Q: What does DFT-r2SCAN give for As3 C10 Ge3 Ta6 V8 [Pm, #6]?
A: The ρ_calc is 9.38 g/cm3, the decomposition energy ΔEd (compound minus competing phases) is 70 meV per atom, the crystal binding energy relative to isolated atoms is 6.59 eV/atom and the electronic density of states at the Fermi level N(EF) is 0.45 per eV per atom.

Task: estimate the DFT-r2SCAN result for an ordered CaHf0.25Ti0.75O3(001) slab [P2_1/c, #14].
Answer: surface energy 1.30 J/m^2

Q: What does DFT-r2SCAN give for Zn4Te5S [Pmmn] (no spin)?
A: The calculated band gap is 0.00 eV.

Q: What does DFT-r2SCAN give for Ba2 Be2 Hf1 O6 [C2/m, #12]?
A: The net spin moment is 0.00 μB/atom.

Task: estimate the r²SCAN+rVV10 result for the (0001) surface of Ti3Al2N2 [R-3m].
Answer: work function 4.15 eV

Q: What does r²SCAN+rVV10, against HSE06's band edges give for interstitial H in Be4 Cd1 Te5 [Cmc2_1, #36]?
A: The depth of the defect's deepest level from the nearer band edge is 0.69 eV, the donor ionization energy ΔED from the conduction band edge is 2.00 eV, the EA − EV is 0.69 eV and the ΔE_form(H_i, q = +1) at the VBM is 1.38 eV.

Q: What does DFT-r2SCAN give for a Hf6 N3 Zn1(100) slab [P2_1/m, #11]?
A: The work function is 3.82 eV.

Q: What does r²SCAN+rVV10 give for ordered Mg0.5Cd1.5Sb4SiBr8 [P-3m1, #164]?
A: The volume is 32.8 Å³ per atom.

Task: estimate the r²SCAN+rVV10 result for Pb3 S1 Se2 [Pmmn, #59].
Answer: shear elastic modulus 30 GPa and Young modulus 77 GPa

Q: What does r²SCAN+rVV10 give for Cl1 La4 O8 P1 Si2 [P2_1/m, #11]?
A: The volume is 15.9 Å³ per atom.

Task: estimate the DFT-r2SCAN result for Ag13Ta12N11 [P-6m2].
Answer: ρ_calc 12.83 g/cm3, decomposition energy ΔEd (compound minus competing phases) 60 meV per atom, crystal binding energy relative to isolated atoms 5.93 eV/atom and electronic density of states at the Fermi level N(EF) 0.14 per eV per atom

Q: What does r²SCAN+rVV10, against HSE06's band edges give for interstitial H in Cu2 Mg1 Si1 Te4 [I-42m, #121]?
A: The donor ionization energy ΔED from the conduction band edge is 1.10 eV, the EA − EV is 0.47 eV, the depth of the defect's deepest level from the nearer band edge is 0.47 eV and the ΔE_form(H_i, q = +1) at the VBM is 1.36 eV.

Q: What does DFT-r2SCAN give for Ti3Si2B2 [P-3m1]?
A: The formation energy per atom is -0.77 eV/atom.

Q: What does r²SCAN+rVV10 give for Ag1 Cl1 [P6_3/mmc, #194]?
A: The volume is 24.7 Å³ per atom.
In the lab, Ag1 Cl1 (Fm-3m) shows a volume of 21.33 Å³/atom (diffraction).

Q: What does DFT-r2SCAN give for Al1 Mn4 Sb4 [I4/m, #87]?
A: The volume is 21.7 Å³ per atom.

Task: estimate the DFT-r2SCAN result for Ba3 H1 [P6_322, #182].
Answer: volume 45.0 Å³ per atom

Task: estimate the DFT-r2SCAN result for F6 Li1 Na1 Rb1 Tl1 [P2_1, #4].
Answer: ρ_calc 4.68 g/cm3, decomposition energy ΔEd (compound minus competing phases) 66 meV per atom and crystal binding energy relative to isolated atoms 3.69 eV/atom

Q: What does DFT-r2SCAN give for a Be1 Ca1 Cd1 F4 O4 S1(101) slab [Pmma, #51]?
A: The surface energy is 0.52 J/m^2.

Task: estimate the DFT-r2SCAN result for Sc6 Se5 [C2/m, #12].
Answer: volume 21.3 Å³ per atom

Q: What does DFT-r2SCAN give for Ga1 In1 O6 Te1 [P321, #150]?
A: The formation energy per atom is -1.63 eV/atom.

Q: What does r²SCAN+D4 give for C6 La1 Si1 [P6/mmm, #191]?
A: The compression modulus is 132 GPa.

Q: What does DFT-r2SCAN give for Fe9Co4Zn12 [I4/mmm]?
A: The net spin moment is 1.31 μB/atom.

Task: estimate the DFT-HSE06 result for Na1 Te6 Tl8 Y1 [I4/m, #87].
Answer: calculated band gap 0.65 eV

Q: What does DFT (LDA) give for Bi1 Cr15 La1 O64 Sr15 [P-4, #81] (compare: mixture)?
A: The DFT-LDA atomic volume is 13.14 Å³ per atom and the E_f (LDA) is -2.631 eV/atom.

Q: What does DFT-r2SCAN give for Ag2MgGeS4 [I-42m]?
A: The ρ_calc is 4.09 g/cm3, the decomposition energy ΔEd (compound minus competing phases) is 23 meV per atom and the crystal binding energy relative to isolated atoms is 3.53 eV/atom.

Task: estimate the DFT-r2SCAN result for a Sb4 Sn1 Te4 Y1(0001) slab [R-3m, #166].
Answer: work function 5.54 eV

Q: What does DFT-r2SCAN give for Bi3 Ga5 O12 [P1, #1]?
A: The net spin moment is 0.00 μB/atom.

Task: estimate the DFT-r2SCAN result for S10 Sr1 Y11 Zn2 [P2_1/m, #11].
Answer: volume 22.3 Å³ per atom

Task: estimate the DFT-HSE06 result for Cu2ZnSnSe2S2 [Fmm2].
Answer: calculated minimum vertical gap between the valence and conduction bands 0.84 eV and calculated SOC-corrected band gap 0.81 eV

Q: What does DFT-r2SCAN give for Cu3 Ge2 La4 O6 [C2/m, #12]?
A: The formation energy per atom is -2.32 eV/atom.

Task: estimate the DFT-r2SCAN result for Ni1 Ta1 Te2 [Pmna, #53].
Answer: compression modulus 33 GPa

Q: What does DFT-PBEsol give for MgZr6N8 [Fm-3m]?
A: The calculated band gap is 0.00 eV.